Calculated properties

crystal; space group; case; method; result; lab value
lead(II,IV) oxide; Pbam; ε_biax = -1.5% in the (100) plane; HSE06; calculated band gap 1.95 eV; unstrained Pb3O4 (P42/mbc): band gap = 2.1 eV (powder, optical)
Y6LuScO2; Fm-3m; -; PBEsol; "longitudinal speed of sound in a polycrystal 4.348 km/s; transverse speed of sound in a polycrystal 2.257 km/s; elastic Debye temperature 266.8 K"; -